Calculated properties

With DFT-PBE, we obtain for Mg3Y2As4 in P-43m (biaxial ε_∥ = +1.5%, (001) plane) (remark: without LO-TO splitting) a highest optical phonon frequency at Γ of 308 cm^-1. Calculations on TiSi2TaC4 in P3m1 (biaxial ε_∥ = +1.6%, (11-20) plane) with PET-OMAD-S (machine-learned potential) yield a V/N of 12 Å^3/atom. Calculations on TiMoN2 in P-6m2 with PET-OMat-S (machine-learned potential) yield a V/N of 10 Å^3/atom. With DFT-PBEsol, we obtain for Ge3N4 in I-43d (-2.4% uniaxial strain along [110]) a CBM effective mass of 0.22 m0. Calculations on PdIrGe in P4/nmm (cell parameters taken from PdNiGe) with DFT-PBE yield a N(E) within ~0.2 eV of E_F of 0.631 states/eV per atom, a ħω_p (directional average) of 4.943 eV, an intraband plasma energy for polarisation parallel to the basal plane of 5.531 eV, a c-axis Drude plasma frequency of 3.482 eV, a ρ × λ (directional average) of 9.887 10⁻¹⁶ Ω m² and a resistivity–mean free path product in the basal plane of 8.341 10⁻¹⁶ Ω m². Calculations on LaPd2Ge2 in I4/mmm (on the lattice of LaNi2Ge2) with MS2 yield a N(E) within ~0.2 eV of E_F of 0.495 states/eV per atom. Calculations on β-tin(IV) nitride (biaxial ε_∥ = +2%, (0001) plane) with PET-MAD-S 1.6 (machine-learned potential) yield a V/N of 17 Å^3/atom. With DFT-r2SCAN, we obtain for C15 ZrMo2 in Fd-3m (+1.6% strain along the [110] axis, no transverse cell relaxation) an average nearest-neighbor distance of 2.844 Å, a minimum first-shell coordination distance d_min of Zr of 3.148 Å and a longest center-to-vertex distance in the Zr coordination polyhedron of 3.322 Å. With PBE+D3, we obtain for LiSbS2 in R-3m a V/N of 20 Å^3/atom. Calculations on rock-salt titanium mononitride (biaxial ε_∥ = +3.6%, (001) plane) with SevenNet-l3i5 (machine-learned potential) yield a V/N of 10 Å^3/atom. In experiments on unstrained TiN (Fm-3m), the volume is 9.51 Å³/atom (diffraction). Calculations on CdAgPO4 in Cmcm (-1.5% biaxial strain parallel to (001), zero out-of-plane strain) with DFT-PBE yield a CBM effective mass of 0.33 m0. With DFT-PBE, we obtain for Nb6Fe8Zn15 in Fm-3m a magnetic moment per atom of 0.3 μ_B/atom.